First-principles data

## IrBr3Cl in Cc, 193Ir Mössbauer effect
r2SCAN+rVV10 results
quadrupole splitting ΔEQ of Ir: -2.17 mm/s
Vzz at the Ir nucleus: -13.9 ×10²¹ V/m²
η of the EFG at Ir: 0.26

## Ti3AuN in Cmcm
DFT (r2SCAN) results
Vzz at the Au nucleus: 27.6 ×10²¹ V/m²
η of the EFG at Au: 0.38
magnitude of CQ(Au): 365 MHz
highest zero-field quadrupole resonance frequency of the Au nuclei: 187 MHz

## Ag2GeS3 in Cmc21, geometry optimized with r2SCAN
G0W0 and the Wannier-Mott model, for the lowest exciton, which may be dark or indirect results
remark: estimated for the indirect exciton, with the direct one at 1.96 eV, and with the binding by the Wannier–Mott model
theoretical optical gap E_opt: 1.86 eV
observed: band gap 1.98 eV (optical absorption edge)

## Ba2RhHfO6 in Fm-3m
hybrid DFT (HSE06) results
theoretical band gap: 0.57 eV

## Ag2U3S8 in C2/m
r2SCAN+rVV10 shifted to the HSE06 gap results
RI (long-wavelength limit): 3.77
ε∞: 15.6
index of refraction n for 589 nm light: 3.21
long-wavelength refractive-index anisotropy: 2.607
birefringence value (Δn) at λ = 589 nm: 0.410
absorption threshold for vertical transitions at α = 1 μm⁻¹: 0.42 eV

## LaIr3B2 in P6/mmm, 193Ir Mössbauer effect
DFT (r2SCAN) results
quadrupole splitting ΔEQ of Ir: 1.60 mm/s
Vzz at the Ir nucleus: 9.44 ×10²¹ V/m²
η of the EFG at Ir: 0.78

## BaNiO2 in Cmcm, oxygen vacancy
hybrid DFT (HSE06) results
(+/0) charge transition level above the VBM: 0.98 eV
(+/0) charge transition level below the CBM: 1.70 eV
(0/-) charge transition level above the VBM: 1.95 eV
(0/-) charge transition level below the CBM: 0.73 eV

## Sr2InGaS5 in Cmc21
DFT (r2SCAN) results
Sr RMS displacement per axis at 0 K: 0.046 angstrom
In RMS displacement per axis at 0 K: 0.042 angstrom
Ga RMS displacement per axis at 0 K: 0.044 angstrom
S RMS displacement per axis at 0 K: 0.054 angstrom

## Rb3Hg2Cl2F5 in I4/mmm
DFT (r2SCAN) results
Vzz at the Hg nucleus: -11.7 ×10²¹ V/m²
η of the EFG at Hg: 0.00
magnitude of CQ(Hg): 109 MHz
highest zero-field quadrupole resonance frequency of the Hg nuclei: 54.6 MHz

## Gd4OsCl4 in C2/c
r2SCAN+rVV10 results
Vzz at the Os nucleus: 14.4 ×10²¹ V/m²
η of the EFG at Os: 0.12
magnitude of CQ(Os): 300 MHz
highest zero-field quadrupole resonance frequency of the Os nuclei: 150 MHz

## CaMnB4 in Cmmm
r2SCAN + SOC results
m_orb(Mn) for M ∥ b: -0.003 μB
Mn orbital moment for magnetization along the a axis: -0.004 μB

## Co2AuTa4Se12 in C2/m
r2SCAN+rVV10 results
Vzz at the Au nucleus: 15.0 ×10²¹ V/m²
η of the EFG at Au: 0.11

## HfRuIr2 in P4/mmm
DFT (r2SCAN) results
Vzz at the Hf nucleus: -2.40 ×10²¹ V/m²
magnitude of CQ(Hf): 195 MHz
highest zero-field quadrupole resonance frequency of the Hf nuclei: 41.8 MHz
Vzz at the Ru nucleus: 1.58 ×10²¹ V/m²

## Pd9Ag2Au in P4/mmm, 197Au Mössbauer effect
DFT (r2SCAN) results
quadrupole splitting ΔEQ of Au: -0.04 mm/s

## CrFeAlB2 in Amm2
r2SCAN + SOC results
orbital moment per Fe atom (M ∥ c): 0.015 μB
m_orb(Fe) for M ∥ b: 0.024 μB

## Rb2KF6 in Amm2
r2SCAN shifted to the HSE06 gap results
absorption threshold for vertical transitions at α = 1 μm⁻¹: 4.25 eV
theoretical absorption onset energy minus bandgap: 0.02 eV
absorption threshold for vertical transitions at α = 10 μm⁻¹: 4.25 eV
α_dir(589 nm): 0.00 per μm
ideal PCE at 0.5 μm absorber thickness (direct transitions only): 0.0 %